| formula | symmetry | system | experiment | method | remark | formation energy from the elements [eV atom⁻¹] |
|---|---|---|---|---|---|---|
| Ru3Ga | Pm-3m | - | - | RPA@PBEsol | doubtful: it includes the strain energy of another functional's geometry | 0.13 |
| C<sub>6</sub>H<sub>10</sub>Cl<sub>4</sub>N<sub>4</sub>Pt | P-1 | - | - | rVV10 | - | -0.26 |
| L10 NiFe | - | - | - | r2SCAN+rVV10 | doubtful: it includes the strain energy of another functional's geometry | -0.10 |
| CoAu2Pd | P4/mmm | - | - | DFT-PBEsol | - | 0.08 |
| Ta5VSi4 | P4/m | - | - | PET-OMat-S (machine-learned potential) | - | -0.55 |
| MgHg<sub>5</sub>S<sub>2</sub>Te<sub>4</sub> | P3m1 | - | - | PET-OMat-S (machine-learned potential) | - | -0.23 |
| Zn<sub>2</sub>Cd<sub>2</sub>SSe<sub>3</sub> | P-42<sub>1</sub>m | - | - | MS2 | doubtful: it includes the strain energy of another functional's geometry | -0.63 |
| triuranium silicide | I4/mmm | starting from orthorhombic Fmmm | U3Si (I4/mcm): formation enthalpy = -105 kJ/mol (at 298 K, by calorimetry) | MS-PBEl | - | -0.16 |
| Pd<sub>4</sub>In<sub>3</sub>Sn<sub>2</sub> | C2/m | - | - | DFT (r2SCAN) | doubtful: it includes the strain energy of another functional's geometry | -0.40 |
| In2Al2PAs3 | P3m1 | - | - | vdW-DF-C09 | - | -0.32 |
| TiPtS<sub>4</sub> | I4<sub>1</sub>md | - | - | PET-MAD-S 1.6 (machine-learned potential) | - | -0.77 |
| Sc<sub>2</sub>Sb<sub>2</sub>Se<sub>3</sub>Te<sub>3</sub> | Imm2 | - | - | DFT-PBEsol | - | -0.60 |
| Ir<sub>3</sub>Ni<sub>2</sub> | I4/mmm | - | - | PET-OMat-S (machine-learned potential) | - | 0.04 |
| Nb2CoIrPt8 | P-4m2 | - | - | SevenNet-l3i5 (machine-learned potential) | - | 0.00 |
| Au<sub>6</sub>Al | R-3 | - | - | optB86b-vdW | - | -0.09 |
| Hg<sub>8</sub>S<sub>6</sub>TeSe | Pm | - | - | DFT (LDA) | doubtful: it includes the strain energy of another functional's geometry | -0.23 |
| Ba<sub>4</sub>CuAgIn<sub>2</sub>O<sub>8</sub> | I4/mmm | - | - | DFT-PBEsol | - | -1.66 |
| Ca2Si3O8 | C2/m | - | - | DFT (LDA) | doubtful: it includes the strain energy of another functional's geometry | -3.29 |
| zinc sulfide | Cmcm | - | ZnS (sphalerite, F-43m): formation enthalpy = -202.9 kJ/mol (298 K) | r2SCAN+rVV10 | - | -0.65 |
| HfTiAg | I4mm | - | - | DFT (LDA) | - | -0.11 |
| cubic RbCdCl3 | Pm-3m | - | RbCdCl3 (Pnma): formation enthalpy = -856.3 kJ/mol (by solution calorimetry) | MS1 | - | -1.53 |
| RuPd<sub>4</sub>PtSi<sub>3</sub> | Amm2 | - | - | DFT-PBEsol | - | -0.66 |
| PdGeS<sub>2</sub>Te | C2/m | - | - | r2SCAN+rVV10 | - | -0.37 |
| ZrWCr<sub>4</sub> | Pmma | - | - | PET-OMat-S (machine-learned potential) | - | 0.01 |